First-principles data

- 8H-carborundum, -2.4% equibiaxial strain in (112̄0), other strain components zero: GGA-PBEsol reciprocal of the direction-averaged inverse hole effective mass 0.595 mₑ, strain energy per atom 23.96 meV atom⁻¹, mean in-plane stress (negative in compression) -15.16 GPa; vs observed: unstrained SiC (6H, P63mc): hole mass 1 m_e (single overall value)
- L12 TiPd3 (Pm-3m), -3.6% uniaxial strain along [111]: MACE-MPA-0 (machine-learned potential) volume per atom 14.9 Å3/atom; vs observed: unstrained TiPd3 (Pm-3m): volume 13.94 Å³/atom (diffraction)
- Ag₂Ga₂MgSr (No. 164): LDA calculated band-gap energy 0.00 eV
- AgCuZnSiS4 (I-4): PET-OMAD-S+D3(BJ) (machine-learned potential) VRH shear modulus G 26.89 GPa, Young's modulus (Voigt–Reuss–Hill average) 73.24 GPa, second-order elastic constant C11 108.3 GPa, second-order elastic constant C12 75.93 GPa, second-order elastic constant C13 77.65 GPa, second-order elastic constant C33 116.5 GPa
- hcp Ru (P63/mmc): HSE volume per atom 13.2 Å3/atom; vs observed: volume 13.57 Å³/atom (diffraction)
- B₄SrTi (No. 191): TPSS density of states within about 0.2 eV of the Fermi energy 0.343 states/eV per atom
- cubic perovskite barium metatitanate: SevenNet-l3i5 (machine-learned potential) heat of formation -3.08 eV atom⁻¹; vs observed: BaTiO3 (P4mm): formation enthalpy -1659.8 kJ/mol (298 K)
- HfS₇Sn₃Te (No. 156): r²SCAN+rVV10 lattice parameter a 3.699 angstrom, unit-cell parameter c 24.27 angstrom, density 5.120 g/cm3, mean distance to the closest neighbouring atom 2.601 angstrom
- Ni₂Te₃ (No. 148): MACE-MPA-0 (machine-learned potential) second-order elastic constant C44 26.52 GPa, Poisson's ratio (Voigt–Reuss–Hill average) 0.301, polycrystalline longitudinal sound velocity 3.619 km s⁻¹, v_t (polycrystal) 1.930 km s⁻¹, θ_D from elastic constants 230.4 K
- Al₂LaLuO₆ (No. 155): SevenNet-l3i5 (machine-learned potential) volume per atom 10.6 Å3/atom
- AuRh7 (Fm-3m): BLYP volume per atom 15.5 Å3/atom
- xenon (No. 229): MN15 calculated minimum vertical band gap 7.835 eV; vs observed: Xe (fcc, Fm-3m): band gap 9.3 eV
- AsPd₅Sc (No. 123): LDA calculated band-gap energy 0.00 eV
- CaFSbSe₂ (No. 129): LDA volume per atom 21.7 Å3/atom
- HgGaSbSe (R3m): HSE calculated band-gap energy 0.25 eV
- I₄SW (No. 2): HSE06+D3(BJ) optical absorption threshold at 10 per micron 1.388 eV, reflectance at 589 nm 27.87 %, refractive index at 589 nm 2.732, optical constant k at λ = 589 nm 1.106, refractive index at 193 nm 1.770, optical constant k at λ = 193 nm 1.296
- Rb2AgCoCl6 (P-3m1): GGA-PBEsol electron band mass 1.72 mₑ
- Al₄Co₂TaTi (No. 25), under biaxial strain of +1.5% in the (010) plane: PET-OMat-S (machine-learned potential) volume per atom 14.6 Å3/atom
- PNO2F6 (C2/m), +1% biaxial strain in the (001) plane: rev-vdW-DF2 volume per atom 11.9 Å3/atom
- In₂Lu (No. 191): MACE-MPA-0 (machine-learned potential) (remark: without LO-TO splitting) highest Γ-point phonon frequency 141 1/cm
- Cl₆Mn₂Pb (No. 162), +1% uniaxial strain parallel to [0001]: HSE magnetic moment 1.11 μB per atom
- Al₂FeIr₂MnZr₂ (No. 115): SCAN+rVV10 magnetic moment 0.54 μB per atom
- Al₂La₈S₃Sb₂Se (No. 12): GGA-PBEsol density of states within about 0.4 eV of the Fermi energy 0.614 states/eV per atom
- C₁₆H₂₂O₈ (No. 2), pressurized to 3 GPa: evGW@r²SCAN calculated minimum vertical band gap 5.920 eV